[r2SCAN0] cubic Laves phase NbCr2: V/N = 16.2 Å³ per atom; vs observed: volume = 14.13 Å³/atom (diffraction)
[HSE06] tetragonal CsPb2Br5 [I4/mcm]: formation energy per atom = -1.27 eV atom⁻¹
[r2SCAN0] GaN, geometry: r2SCAN: computed minimum direct energy gap = 4.18 eV; vs observed: band gap = 3.39 eV (bulk)
[RPBE] Li2EuGeS4 [I-42m]: cell parameter a = 6.616 angstrom, unit-cell parameter c = 7.990 angstrom; vs observed: a = 6.545, c = 7.696 Å (tetragonal, 173 K)
[BLYP] GaMo4S8 [#216]: V/N = 19.4 Å³ per atom; vs observed: volume = 17.77 Å³/atom (diffraction)
[r2SCAN+D4] C15 GdFe2 [#227]: Gd spin moment = 7.61 μ_B, Fe spin moment = 2.63 μ_B
[PBE] C14 ScFe2 [P63/mmc]: Sc spin moment = 0.38 μ_B, Fe spin moment = 1.70 μ_B
[r2SCAN] hexagonal YInO3 [#185]: computed minimum direct energy gap = 2.86 eV
[LAK] cubic VO: computed energy band gap = 2.02 eV
[HSE06+D3] inverse spinel NiFe2O4 [Imma] (remark: D3 may have made this false): computed minimum direct energy gap = 3.10 eV
[HSEsol] rock salt SnTe: cell parameter a = 6.285 angstrom; vs observed: a = 6.31 Å (single crystal, single-crystal X-ray diffraction)
[PET-OMATPES (a learned potential that was trained on r2SCAN), at its own relaxed structure and not DFT's] klockmannite CuSe: V/N = 19.8 Å³ per atom; vs observed: volume = 19.31 Å³/atom (diffraction)
[rVV10] Hg3AsS4Cl [#186]: V/N = 25.1 Å³ per atom
[vdW-DF2] rock-salt LiBr [Fm-3m]: ω_TO(Γ) = 109 cm^-1; vs observed: zone-centre TO phonon = 170.9 cm⁻¹ (300 K)
[r2SCAN+D3] rock salt RbH: cell parameter a = 5.949 angstrom; vs observed: a = 6.052 Å (rock-salt)
[vdW-DF-cx] bixbyite In2O3 [Ia-3]: C33 = 234 GPa, C44 = 58.6 GPa, C66 = 58.6 GPa
[PBE] alpha-Ca: cell parameter a = 5.526 angstrom; vs observed: a = 5.582 Å (face-centered cubic, 298 K)
[revPBE+D3] antifluorite Mg2Sn [#225]: C33 = 82.9 GPa, C44 = 36.7 GPa, C66 = 36.7 GPa; vs observed: C44 = 36.6 GPa (300 K)
[PBE0] spinel ZnCo2O4: cell parameter a = 8.052 angstrom; vs observed: a = 8.06 Å (spinel)
[MS2] cementite (Fe3C) [#62]: V/N = 9.3 Å³ per atom; vs observed: volume = 9.68 Å³/atom (160 K, diffraction)
[optB86b-vdW] L12 Mn3Ir [Pm-3m]: V/N = 12.2 Å³ per atom
[r2SCAN+D3] Bi4Si3O12 [#220]: static dielectric constant ε_0 = 15.7; vs observed: static permittivity = 13.3 (ceramic, sintered at 900 °C, loss given at 15 GHz)
[r2SCAN] NaInSe2 [#166]: V/N = 24.0 Å³ per atom; vs observed: volume = 23.79 Å³/atom (diffraction)
[vdW-DF3-opt2] KYbSiS4 [#4]: formation energy per atom = -1.33 eV atom⁻¹
[HSE06 with spin-orbit coupling] monoclinic WO3 [#14], geometry: r2SCAN: computed energy band gap = 2.85 eV; vs observed: band gap = 2.8 eV (n-type)
[B3LYP] alpha-PdSn2: V/N = 23.1 Å³ per atom; vs observed: volume = 21.37 Å³/atom (diffraction)
[HSEsol] ThOTe [#129]: computed minimum direct energy gap = 0.64 eV; vs observed: optical gap = 1.45 eV (at an unstated temperature, by optical absorption, on a single crystal)
[r2SCAN+D4] galena (PbS) [Fm-3m]: static dielectric constant ε_0 = 257.0; vs observed: static permittivity = 172 (300 K, low frequency)
[PBE0] cubic SrTiO3 [Pm-3m]: formation energy per atom = -3.30 eV atom⁻¹; vs observed: formation enthalpy = -400.9 kcal/mol (298 K)
[revTPSS] PbCu2O2 [C2/c]: formation energy per atom = -0.60 eV atom⁻¹
[r2SCAN] chalcopyrite AgGaS2: V/N = 21.5 Å³ per atom; vs observed: volume = 21.15 Å³/atom (diffraction)
[RPBE] CeCo3B2 [#191]: formation energy per atom = -0.46 eV atom⁻¹